DFT results

Sr<sub>5</sub>N<sub>2</sub>Se<sub>2</sub> (No. 12) (P = 2 GPa) was studied in HSE, where its volume per atom equals 25.4 Å3/atom. CaO<sub>2</sub> (No. 33) was studied in SevenNet-0 (machine-learned potential), where its volume per atom equals 12.8 Å3/atom. Within r²SCAN, NaLaTi<sub>2</sub>O<sub>6</sub> (No. 123) is found to have a volume per atom of 11.7 Å3/atom. When LiBi4Nb3O14 (C2/c) is measured, the volume is 13.56 Å³/atom (293 K, diffraction). Within MACE-MPA-0 (machine-learned potential), LiBi<sub>4</sub>Nb<sub>3</sub>O<sub>14</sub> (No. 15) is found to have a volume per atom of 14.2 Å3/atom. As measured, CO2 (Pa-3) at ambient pressure has a volume of 14.82 Å³/atom (150 K, diffraction). Within SevenNet-l3i5+D3(BJ) (machine-learned potential), CO<sub>2</sub> (No. 136) (P = 1 GPa) is found to have a volume per atom of 13.1 Å3/atom. Experimentally, PtZr (Pm-3m) has a volume of 18.13 Å³/atom (diffraction). B2 PtZr was studied in r²SCAN, where its volume per atom equals 18.7 Å3/atom. Within r²SCAN, SmLa2O4Cl (P4/mmm) is found to have a volume per atom of 18.7 Å3/atom. Zr<sub>3</sub>As<sub>4</sub> (No. 220) ([001] axis strained uniaxially by -0.8%) was studied in r²SCAN, where its volume per atom equals 19.4 Å3/atom. Within GGA-PBEsol, Ba<sub>2</sub>Pb<sub>4</sub>HfO<sub>8</sub> (No. 139) (P = 3 GPa) is found to have a volume per atom of 18.1 Å3/atom. Cs2InCl5 (P4/mmm) was studied in HSE, where its volume per atom equals 37.2 Å3/atom. Ag<sub>5</sub>Cu<sub>3</sub> (No. 107) ([100] axis strained uniaxially by -3%) was studied in HSE, where its volume per atom equals 15.6 Å3/atom. AgInTeSe (No. 7) (ordered, space group P1, 50% unlike pairs) was studied in HSE, where its volume per atom equals 31.2 Å3/atom. Within r²SCAN, LaTiSbO<sub>6</sub> (No. 149) is found to have a volume per atom of 13.6 Å3/atom. Within r²SCAN, Ir<sub>2</sub>RhAl<sub>4</sub> (No. 166) is found to have a volume per atom of 14.8 Å3/atom. CdMg<sub>7</sub>S<sub>6</sub>Se<sub>2</sub> (No. 156) (+3% equibiaxial strain in (0001)) was studied in GGA-PBEsol, where its volume per atom equals 24.5 Å3/atom. Zr8Cr (I4/mmm) was studied in r2SCAN+rVV10, where its volume per atom equals 21.5 Å3/atom.